First-principles data

## CsGa3Se2O6F6 (No. 186)
r2SCAN results
electronic dielectric permittivity εel (r2SCAN meta-GGA): 2.67

## CaAl2O4 (Fd-3m)
r2SCAN results
electronic dielectric permittivity εel (r2SCAN meta-GGA): 3.14

## Be2MgTe3 (No. 9)
r2SCAN results
electronic dielectric permittivity εel (r2SCAN meta-GGA): 6.28

## ordered Sr0.5Ca0.5P (No. 189)
r2SCAN results
electronic dielectric permittivity εel (r2SCAN meta-GGA): 6.85

## AgYTe2 (No. 113)
r2SCAN results
electronic dielectric permittivity εel (r2SCAN meta-GGA): 9.58

## neodymium arsenate (No. 88)
r2SCAN results
electronic dielectric permittivity εel (r2SCAN meta-GGA): 3.70

## Ba4Hf3O10 (I4/mmm)
r2SCAN results
electronic dielectric permittivity εel (r2SCAN meta-GGA): 4.21

## ordered Mg0.2Zn0.8Te (No. 82)
r2SCAN results
electronic dielectric permittivity εel (r2SCAN meta-GGA): 7.13

## lead sesquioxide (No. 14)
r2SCAN results
electronic dielectric permittivity εel (r2SCAN meta-GGA): 6.52

## zinc-blende AlAs (F-43m)
r2SCAN results
electronic dielectric permittivity εel (r2SCAN meta-GGA): 8.18
observed: electronic permittivity 8.16 (sphalerite, extrapolated to high frequency)

## Na6OTe2 (No. 164)
r2SCAN results
electronic dielectric permittivity εel (r2SCAN meta-GGA): 4.33

## 2H-SnS2 (P-3m1)
r2SCAN results
electronic dielectric permittivity εel (r2SCAN meta-GGA): 6.72
observed: electronic permittivity 5.7 (along c)

## wakefieldite (yttrium orthovanadate)
r2SCAN results
electronic dielectric permittivity εel (r2SCAN meta-GGA): 3.96

## TiSc2O5 (No. 36)
r2SCAN results
electronic dielectric permittivity εel (r2SCAN meta-GGA): 4.39

## In2Cu2SiS6 (No. 9)
r2SCAN results
electronic dielectric permittivity εel (r2SCAN meta-GGA): 7.46

## SnSr2 (No. 62)
r2SCAN results
electronic dielectric permittivity εel (r2SCAN meta-GGA): 13.38

## SnRbCsS3 (No. 12)
r2SCAN results
electronic dielectric permittivity εel (r2SCAN meta-GGA): 3.56

## Mg5(AsO4)3F (P63/m)
r2SCAN results
electronic dielectric permittivity εel (r2SCAN meta-GGA): 2.87

## CaLa2Te4 (I-42d)
r2SCAN results
electronic dielectric permittivity εel (r2SCAN meta-GGA): 9.63

## GaAlO3 (R-3)
r2SCAN results
electronic dielectric permittivity εel (r2SCAN meta-GGA): 3.50

## InRb2Te2 (No. 14)
r2SCAN results
electronic dielectric permittivity εel (r2SCAN meta-GGA): 5.72

## elpasolite AlNaRb2F6
r2SCAN results
electronic dielectric permittivity εel (r2SCAN meta-GGA): 2.04

## CdAlSbTe (R3m)
r2SCAN results
electronic dielectric permittivity εel (r2SCAN meta-GGA): 9.05

## sulvanite-type copper vanadium telluride
r2SCAN results
electronic dielectric permittivity εel (r2SCAN meta-GGA): 10.06